Simulation summary

formula & symmetry & case & functional & remark & atomic volume [Å³ per atom] & observed \\
\hline
SrPd & R$\bar{3}$m, no. 166 & - & r²SCAN+SOC & - & 34.1 & - \\
ScIn$_2$S$_4$ & Imma, no. 74 & - & HISS & - & 22.9 & - \\
YTlGeI$_6$ & P312, no. 149 & - & r2SCAN & - & 43.9 & - \\
VClBr$_3$ & Pmn2$_1$, no. 31 & at 4 GPa & r²SCAN+rVV10 & - & 25.7 & - \\
Al$_2$In$_2$N$_2$PAs & Pmm2, no. 25 & +2% (100) biaxial strain & MACE-MPA-0 (machine-learned potential) & doubtful: it relaxed to a cell whose proportions differ from the given one's by over 8% & 17.9 & - \\
Al$_4$NAs$_3$ & Amm2, no. 38 & +1.5% (001) biaxial strain & mBEEF & - & 19.4 & - \\
Pb$_9$Te$_2$Se & C2/m, no. 12 & - & MACE-MPA-0 (machine-learned potential) & - & 33.3 & - \\
HfPd & Cmcm, no. 63 & - & AM05 & - & 17.9 & - \\
CdZn$_2$Se$_2$Te & P3m1, no. 156 & - & LDA & - & 25.1 & - \\
GaAlBSb$_3$ & Imm2, no. 44 & - & MACE-MPA-0 (machine-learned potential) & - & 25.6 & - \\
Al$_4$N$_3$As & R$\bar{3}$m, no. 166 & - & PET-OMAD-S (machine-learned potential) & - & 10.5 & - \\
tetragonal YSi$_2$ & - & - & r2SCAN & - & 19.2 & YSi2 (P6/mmm): volume 17.71 Å³/atom (diffraction) \\
TaNbMo8 & Cmmm & +2% biaxial strain in the (001) plane & PBEsol & - & 16.1 & - \\
Sc$_3$IrGa$_2$AlGe$_2$ & Amm2, no. 38 & - & HSE06 & - & 17.4 & - \\
TiTaCSe$_2$ & P3m1, no. 156 & - & rev-vdW-DF2 & - & 16.8 & - \\
WRu$_2$Cu & Fm$\bar{3}$m, no. 225 & - & revTPSS & - & 13.7 & - \\
ordered Cd$_{0.2}$Hg$_{0.8}$Te & Imm2, no. 44 & - & PET-OMat-S (machine-learned potential) & - & 36.9 & - \\
ScTi$_2$B$_6$ & P6/mmm, no. 191 & - & optB88-vdW & - & 9.0 & - \\
PtSb2 & Fm-3m & - & HSE06 & - & 23.7 & PtSb2 (Pa-3): volume 22.28 Å³/atom (diffraction) \\
Nb8Ir & I4/mmm & - & r2SCAN & - & 17.5 & - \\
Ga$_2$AlB$_2$N$_5$ & R3m, no. 160 & - & HSE06 & - & 8.9 & - \\
AgCr4NiTe8 & F-43m & - & PBEsol & - & 24.2 & - \\
BaSrPtZn & R3m & - & HSE12+SOC & - & 35.9 & - \\
VHf2S3Se3 & P3m1 & - & rVV10 & - & 22.7 & - \\
zinc-blende MgSe & F$\bar{4}$3m, no. 216 & - & PBEsol+D4 & - & 25.7 & - \\
B$_2$NP & P$\bar{4}$m2, no. 115 & +1.2% (110) biaxial strain & r2SCAN & - & 8.8 & - \\
Ga$_6$AlN$_7$ & R3m, no. 160 & - & r2SCAN & - & 11.2 & - \\
D022 TaAl$_3$ & - & - & PET-OMat-S (machine-learned potential) & - & 16.0 & volume 15.75 Å³/atom (293 K, diffraction) \\
La$_2$PtZn & Amm2, no. 38 & - & PET-OMAD-S (machine-learned potential) & doubtful: it relaxed to a cell whose proportions differ from the given one's by over 8% & 25.0 & - \\
BiAlO$_3$ & P4mm, no. 99 & at 20 GPa & WC & - & 9.9 & - \\
TiCo$_4$Al$_3$ & I4/mmm, no. 139 & - & EAM (force field) & - & 13.5 & - \\
ScInS$_3$ & P2$_1$/m, no. 11 & - & r²SCAN+D3(BJ)+SOC & - & 22.3 & - \\